Simulation summary

Experimentally, unstrained FeSi2 (Cmce) has a volume of 12.54 Å³/atom (diffraction). Within r2SCAN, β-iron disilicide (ε_biax = +1.5% in the (100) plane) is found to have a cell volume per atom of 12.5 Å³/atom.
Within PBEsol, YZnSn₂ in P4/nmm is found to have a cell volume per atom of 22.4 Å³/atom.